First-principles data

- hexagonal Al3IrNi2Hf3 (space group P-62m): r2SCAN magnetization M 0.00 μB per atom
- Li3Mn2O5 (space group P-1): r2SCAN+U theoretical density 4.09 g/cm^3
- orthorhombic SnPtS (space group Pca2_1): r2SCAN shear modulus G 68 GPa, elastic modulus 172 GPa
- tetragonal Sn5Pd5Nb4 (space group I-4): HSE06 computed band gap 0.86 eV
- orthorhombic TiPb2SiO6 (space group Pmn2_1): HSE06 computed min. direct gap 4.48 eV
- tetragonal Sn2AgLi2 (space group I4_1/amd): r2SCAN enthalpy of formation -0.33 eV per atom
- orthorhombic AlBeRh2 (space group Cmmm): r2SCAN V/N 11.9 Å3/atom
- triclinic Mn4Ca5O10 (space group P-1): r2SCAN+U computed min. direct gap 2.40 eV
- orthorhombic Ni2Co2MnTh (space group Cmmm): r2SCAN enthalpy of formation -0.18 eV per atom
- Fe4Co3Al (space group R-3m): PBE maximum on-site magnetic moment 2.69 Bohr magnetons, magnetization 1.75 T, magnitude of the spin polarization at the Fermi level 14 %, min(E_non-FM) − E_FM 144 meV per magnetic atom
- monoclinic K2CoVO5H (space group P2_1): r2SCAN+U theoretical density 2.82 g/cm^3
- orthorhombic Cu3Cs3Se4 (space group Immm): r2SCAN maximum on-site magnetic moment 0.36 Bohr magnetons, magnetization 0.02 T, magnitude of the spin polarization at the Fermi level 1 %, min(E_non-FM) − E_FM 1 meV per magnetic atom
- hexagonal NiCoGe (space group P6_3/mmc): r2SCAN V/N 11.5 Å3/atom
- rhombohedral Ga4Co5Ge3 (space group R-3m): r2SCAN theoretical density 8.46 g/cm^3, energy relative to competing phases 30 meV/atom, atomization energy per atom 4.01 eV per atom, total DOS at the Fermi energy 0.36 per eV per atom
- monoclinic Be3HCl5 (space group Cc): DD-r2SCANH smallest vertical gap relative to the band gap E_g, both from DD-r2SCANH 0.11 eV
- monoclinic MnPb4O5 (space group P2_1/m): r2SCAN+U theoretical density 7.38 g/cm^3
- U5ON3 (space group P3m1): r2SCAN maximum on-site magnetic moment 1.80 Bohr magnetons, magnetization 0.22 T, magnitude of the spin polarization at the Fermi level 4 %, min(E_non-FM) − E_FM -8.2 meV per magnetic atom
- rhombohedral BiRb4SbCl12 (space group R-3m): r2SCAN+rVV10 enthalpy of formation -1.67 eV per atom
- orthorhombic SnI2F2 (space group Cmce), start: r²SCAN: G0W0@r2SCAN lowest direct QP gap from one-shot GW starting from r2SCAN 2.38 eV, difference between the direct and fundamental band gaps (G0W0 from r2SCAN) 0.00 eV
- tetragonal MoWF6 (space group P4/mmm), element: W: r2SCAN+U+V average U value from linear response theory with r²SCAN 3.65 eV, mean extended Hubbard parameter V for metal–ligand pairs (r2SCAN, linear response) 1.37 eV
- ZrNbOs2 (space group Fm-3m), (111) surface: r2SCAN electron work function 3.17 eV
- orthorhombic CrCs2Se2 (space group Ibam): r2SCANh E_g (r2SCANh) 1.76 eV, offset of the lowest direct bandgap above the fundamental bandgap with the r2SCANh hybrid functional 0.07 eV
- triclinic SCl5PO (space group P-1): r2SCAN+rVV10 theoretical density 2.13 g/cm^3, energy relative to competing phases 40 meV/atom, atomization energy per atom 2.88 eV per atom
- tetragonal NbAs (space group I4_1md): HSE06 computed band gap 0.00 eV [observed: band gap 0 eV (metallic, no gap)]